Computed values

Task: estimate the r²SCAN result for AlZrRh2 (space group No. 225) (remark: the magnetic order is undecided).
Answer: magnetic moment 0.1 μ_B/atom

Q: What does r²SCAN give for Mg2CN2Cl2 (space group No. 12) (NSP calculation)?
A: The incompressibility is 64 GPa.

Q: What does HSE give for alpha-alane (aluminum hydride)?
A: The enthalpy of formation is 0.0 eV/atom.
Measurements on AlH3 (R-3c) find a formation enthalpy of -11.4 kJ/mol (by calorimetry).

Q: What does r²SCAN give for GaZnMn (space group No. 129)?
A: The largest site-resolved magnetic moment is 3.48 μB, the saturation magnetisation μ_0M_s is 0.00 T, the abs((N_↑ − N_↓)/(N_↑ + N_↓)) at EF is 0.0 % and the energy of the lowest non-ferromagnetic order relative to the ferromagnetic state is -26.5 meV per magnetic atom.

Q: What does r²SCAN give for BaFeO4B (space group No. 174)?
A: The magnetic moment is 0.0 μ_B/atom.

Q: What does GGA-PBE give for EuLi2Te2 (space group No. 139)?
A: The V/N is 26 Å3/atom.

Task: estimate the r²SCAN result for ScMgCu (space group P-62m) (no spin).
Answer: enthalpy of formation -0.1 eV/atom

Task: estimate the HSE result for Ca2TeSe (space group No. 194).
Answer: calculated smallest valence-to-conduction band separation at the same k-point 3.26 eV

Task: estimate the the RPA on formation and cohesion (on PBEsol's orbitals) result for MgCoSi (space group Pnma) (remark: from ferromagnetic hcp Co).
Answer: RPA formation energy -0.33 eV/atom

Task: estimate the r²SCAN result for TlPd (space group No. 194).
Answer: density 11.92 g/cm3, atomization energy per atom 3.30 eV/atom and total density of states (TDOS) at EF 0.33 per eV per atom

Q: What does PBEsol+DMFT at 600 K with a fixed double counting give for B2 ZnMn (double counting: fixed, kelvin: 600)?
A: The magnetic-ion character at the poorer band edge in DMFT, set to 0 if gapless or if a wide band determines the gap is 0.0 % and the mean long-time local moment on manganese in dynamical mean-field theory is 3.2 μB.

Q: What does r²SCAN give for Ir7Np12 (space group No. 148)?
A: The V/N is 24 Å3/atom.

Task: estimate the r2SCAN+rVV10 result for InGdSe2 (space group No. 166).
Answer: magnetic moment 0.0 μ_B/atom

Task: estimate the r²SCAN result for VRbBr3 (space group No. 194).
Answer: magnetic moment 0.0 μ_B/atom

Q: What does r²SCAN give for Sn3Ge5O12 (space group No. 146)?
A: The enthalpy of formation is -1.6 eV/atom.

Task: estimate the GGA-PBE result for Re2Ba5N8 (space group No. 81).
Answer: magnetic moment 0.0 μ_B/atom